First-principles data

Crystal	Symmetry	Case	Method	Remark	Highest zone-center phonon frequency [cm-1]	measured
purple plague (gold dialuminide)	-	-	r2SCAN	without LO-TO splitting	263	-
GaAlAs2	P3m1	-	PBEsol	without LO-TO splitting	354	-
Ca3NSb	Pm-3m	-	PBEsol	without LO-TO splitting	320	-
calcium magnesium antimonide CaMg2Sb2	P-3m1, trigonal	-	PBEsol	without LO-TO splitting	244	-
BaAlGeH	P3m1, trigonal	under 2 GPa	PBEsol	without LO-TO splitting	1258	BaAlGeH (P3m1) at ambient pressure: highest zone-centre phonon = 1250 cm⁻¹ (powder, infrared and inelastic neutron scattering)
InBN2	P-4m2, tetragonal	-	PBEsol	without LO-TO splitting	881	-
vanadium aluminum boride VAlB	Cmcm, orthorhombic	-	PET-OMAD-S (machine-learned potential)	without LO-TO splitting	848	-
quartz (silicon(IV) oxide)	P3_221, trigonal	-	rigid-ion Morse (force field)	without LO-TO splitting	1052	highest zone-centre phonon = 1157 cm⁻¹ (1.5 K, infrared reflectivity fit)
tungsten platinum germanide WPtGe2	Fm-3m, cubic	-	r2SCAN	without LO-TO splitting	188	-
hieratite (KSF)	-	under 3 GPa	PBEsol	without LO-TO splitting	735	K2SiF6 (cubic, Fm-3m) at ambient pressure: highest zone-centre phonon = 722 cm⁻¹ (powder, infrared and INS)
CsCl-type ruthenium monosilicide	-	uniaxial strain ∥ [110]: +1.5%, transverse dimensions constant	PBEsol	without LO-TO splitting	241	-
B2 NiAl	Pm-3m	-	PET-OMAD-S (machine-learned potential)	without LO-TO splitting	297	-
GaAl2P2As	I-4m2, tetragonal	-	PET-MAD-S 1.6 (machine-learned potential)	without LO-TO splitting	445	-
Ir-Cu-Ga compound IrCuGa2	P4/mmm, tetragonal	-	PBEsol	without LO-TO splitting	231	-
Pd-Cd compound Pd2Cd3	P-3m1, trigonal	-	PBEsol	without LO-TO splitting	187	-
Co-Ag-Al compound CoAgAl3	P3m1, trigonal	-	PBEsol	without LO-TO splitting	373	-
full-Heusler VFe2Al	-	-	PET-OMAD-S (machine-learned potential)	without LO-TO splitting	386	-
In2BP2As	I-4m2, tetragonal	-	LDA	without LO-TO splitting	571	-
magnesium sulfide Mg3S2	R32, rhombohedral	-	SevenNet-l3i5 (machine-learned potential)	without LO-TO splitting	250	-
Cu3Au-type PtCu3	-	under 1.5 GPa	PBEsol	without LO-TO splitting	244	-
hcp elemental magnesium	P6_3/mmc, hexagonal	biaxially strained by +4.5% in the (10-10) plane	PET-OMAD-S (machine-learned potential)	without LO-TO splitting	207	unstrained Mg (hcp, P63/mmc): highest zone-centre phonon = 7.23 THz (290 K, Γ3+ mode, from force-constant fit to measured phonon data)
beryllium	P6_3/mmc, hexagonal	under 2.5 GPa	MACE-MPA-0 (machine-learned potential)	without LO-TO splitting	706	-
NiAs-type scandium monotelluride	-	+2.4% uniaxial deformation along [0001]	PBEsol	without LO-TO splitting	228	-
MgAl2GeN4	I-4, tetragonal	-	PBEsol	without LO-TO splitting	709	-